Calculated properties

PBEsol gives CaGa4O7 (C2/c) (+0.8% uniaxial strain along [100]) an average electron effective mass of 0.35 m0.
optB88-vdW gives SiSb4Se7 (P-3m1) a mean atomic volume of 27.1 Å^3/atom.
r2SCAN predicts that Cu3Mn3Se8 (R-3m) (parallel magnetic moments) has a mean atomic volume of 20.0 Å^3/atom.
EAM (force field) gives ZrTaCoNi3 (Cc) a shear modulus (VRH average) of 67.57 GPa, a modulus of elasticity (Hill average) of 177.9 GPa, a highest zone-center phonon frequency of the computed cell of 397.8 cm-1, a total-energy difference E − E(ordered R3m) of -0.057 meV atom⁻¹, a ν (Hill average) of 0.317 and a longitudinal sound velocity vl (polycrystalline) of 4.853 km/s.
vdW-DF-C09 gives AuLuO2 (R-3m) a stiffness matrix element C13 of 106.3 GPa, a stiffness matrix element C33 of 313.2 GPa, a stiffness matrix element C44 of 4.76 GPa and a ν (Hill average) of 0.410.
rev-vdW-DF2 gives C32H30O8S2 (P-1) (under 2 GPa) (remark: doubtful) a directionally averaged hole effective mass (harmonic mean) of 6.057 m0.
PBEsol+DMFT predicts that Ni3Co3FeMn (Cccm) ((001) plane strained biaxially by -2%) has a largest persistent d-electron local moment in the paramagnet of 3.231 μ_B and a maximum equal-time d-shell moment of 3.467 μ_B.
r2SCAN predicts that Ag4Be2SiGeSe8 (Amm2) has an average electron effective mass of 0.15 m0.
PBEsol gives CuIr3 (I4/mmm) (remark: without LO-TO splitting) a highest phonon wavenumber at q = 0 (without LO–TO splitting) of 222 cm-1.
N12 predicts that Pd3Hf2Si4 (P-3m1) has a spectral reflectance at 589 nm of 52.34 %, a refractive index at a wavelength of 589 nm of 3.754, an extinction coefficient at 589 nm of 2.985, a refractive index at a wavelength of 193 nm of 1.907 and an extinction coefficient at 193 nm of 2.099.
MS-B86bl gives Ni7Pt (P-6m2) a DOS near EF (about ±0.2 eV) of 1.209 states/eV per atom, a spin polarization ratio near the Fermi energy of -71.66 % and a maximum site-projected spin moment of 0.797 μ_B.
r2SCAN gives Rb3Ag3As2 (R-3m) a ΔEf of -0.44 eV atom⁻¹.
r2SCAN predicts that SnGaYSi (P4/mmm) has a mean atomic volume of 21.1 Å^3/atom.
r2SCAN gives ilmenite-type zinc metastannate (R-3) (shear strain of +0.75% between the [11-20] and [0001] directions) a calculated E_gap of 2.15 eV. Experimentally, unstrained ZnSnO3 (R-3) has an optical gap of 3.7 eV (at an unstated temperature, by optical absorption).
rVV10 gives CAtN (R3m) (remark: without LO-TO splitting) a highest phonon wavenumber at q = 0 (without LO–TO splitting) of 2142 cm-1.
r2SCAN predicts that BiIn2S4 (Imma) has a ΔEf of -0.54 eV atom⁻¹.
r2SCAN predicts that Cd3Sn2STe4 (C2/m) has a D_calc of 6.540 g cm⁻³, a mean nearest-neighbor separation of 2.889 angstrom, an a-axis lattice constant of 14.31 angstrom, a unit-cell parameter b of 4.366 angstrom, a c-axis lattice parameter of 10.61 angstrom and a conventional-cell β of 121.1 deg.
WC gives BiSr2SbO4BrCl (Pm) (under 8 GPa) a calculated E_gap of 2.98 eV.
r²SCAN+D3(BJ)-ATM predicts that YbPd2Pt (P4/mmm) (+1.6% biaxial strain in the (001) plane, other dimensions held) has an avg. Fermi velocity vF of 0.685 10⁵ m/s, an energy difference ΔE with respect to the unstrained lattice of 8.605 meV atom⁻¹ and a mean biaxial stress (tension positive) of 4.892 GPa.
r²SCAN+D3(BJ) gives Sn2PSe2 (R-3m) (uniaxially strained by +1.6% along [11-20], zero transverse strain) a DOS near EF (about ±0.2 eV) of 0.217 states/eV per atom, an energy difference ΔE with respect to the unstrained lattice of 2.201 meV atom⁻¹ and a uniaxial stress σ (positive in tension) of 1.736 GPa.
vdW-DF2 gives EuAuTeF (P4/nmm) (remark: doubtful: it relaxed to a cell whose proportions differ from the given one's by over 8%) a DOS near EF (about ±0.2 eV) of 2.606 states/eV per atom, a spin polarization ratio near the Fermi energy of 96.47 % and a maximum site-projected spin moment of 6.579 μ_B.
HSE06 predicts that Li2AlGaTe4 (Pc) has a D_calc of 4.306 g cm⁻³, a mean nearest-neighbor separation of 2.657 angstrom, an a-axis lattice constant of 7.434 angstrom, a unit-cell parameter b of 8.999 angstrom, a c-axis lattice parameter of 7.431 angstrom and a conventional-cell β of 105.5 deg.
r²SCAN+SOC predicts that CuRu2Co (P4/mmm) has a DOS near EF (about ±0.2 eV) of 1.173 states/eV per atom, a maximum site-projected spin moment of 1.433 μ_B and a largest magnitude of the atomic orbital moment μL of 0.057 μ_B.
r2SCAN gives Ni5LiP (P4/mmm) (+3% uniaxial strain along [110]) a DOS near EF (about ±0.2 eV) of 0.845 states/eV per atom, a spin polarization ratio near the Fermi energy of -57.67 %, a maximum site-projected spin moment of 0.505 μ_B, an energy difference ΔE with respect to the unstrained lattice of 5.489 meV atom⁻¹ and a uniaxial stress σ (positive in tension) of 5.074 GPa.
HSE06 gives CuZnP2O7 (C2/m) (remark: not the ground state) a maximum site-projected spin moment of 0.805 μ_B.
r²SCAN+rVV10 gives Ni2SSe2 (R-3m) (under 1.5 GPa) an a-axis lattice constant of 3.432 angstrom, a c-axis lattice parameter of 23.05 angstrom, a D_calc of 6.516 g cm⁻³, a mean nearest-neighbor separation of 2.348 angstrom, a minimum first-shell coordination distance d_min of S of 2.434 angstrom and a maximum distance from S to its first-shell neighbors of 2.434 angstrom.
PBE+U predicts that Al4Pt4Eu3 (Cmcm) has an a-axis lattice constant of 11.00 angstrom, a unit-cell parameter b of 7.868 angstrom and a c-axis lattice parameter of 11.31 angstrom.
LDA gives Zn2GeTe4 (I-42m) a mean atomic volume of 29.2 Å^3/atom.
r2SCAN gives GaFeY (P4/nmm) (remark: doubtful: two programs disagree under PBEsol) an extinction coefficient at 589 nm of 2.686.
PET-OMAD-S (machine-learned potential) predicts that Sr2SnPtO6 (Fm-3m) has a mean atomic volume of 12.8 Å^3/atom.
HSE06+D3 predicts that 2H-WS2 (P63/mmc) has a calculated smallest valence-to-conduction band gap at the same k-point of 2.358 eV. Experimentally, it has a smallest direct gap of 1.97 eV (spectroscopic ellipsometry).
HSE06 gives KPN2 (Fd-3m) a mean atomic volume of 12.7 Å^3/atom.